compound	space group	theory	cell volume per atom [Å^3/atom]	measured
NiRuF₆	R3̄, no. 148	DFT (r2SCAN)	12.0	-
ordered Mg₀.₈Cd₀.₂Se	I4̄, no. 82	DFT (r2SCAN)	26.8	-
WC-type niobium nitride	-	DFT (r2SCAN)	10.8	volume 10.44 Å³/atom (diffraction)
ordered TiGe₀.₅Si₀.₅	P2₁/m, no. 11	DFT (r2SCAN)	15.3	-
beta-beryllium nitride	-	r2SCANh	6.7	Be3N2 (Ia-3): volume 6.75 Å³/atom (diffraction)
Cd4Se3S	Pmm2	r2SCAN+rVV10	27.5	-
Ca₃Ga₂O₆	I4/mmm, no. 139	r2SCAN+rVV10	12.1	-
Zr₁₀RhSb₅	I422, no. 97	DFT (r2SCAN)	21.7	-
Ba3MgNb2O9	P-3m1	DFT (r2SCAN)	13.7	volume 13.64 Å³/atom (diffraction)
Hf₂Ta₂C₃	R3̄m, no. 166	DFT (LDA)	12.6	-
Ag₂CdGeTe₃S	Cm, no. 8	r2SCAN+rVV10	29.0	-
Sc₅AsTe₅	C2/m, no. 12	r2SCAN+rVV10	26.0	-
B1 calcium oxide	-	r2SCAN+U+rVV10	13.7	volume 13.94 Å³/atom (298 K, diffraction)
Cs₂HgAlBr₆	Fm3̄m, no. 225	r2SCAN+rVV10	32.7	-
InAlSeS₂	P6₁, no. 169	hybrid DFT (HSE06)	24.9	-
La₄Pt₂Bi	Cmcm, no. 63	r2SCAN+rVV10	31.7	-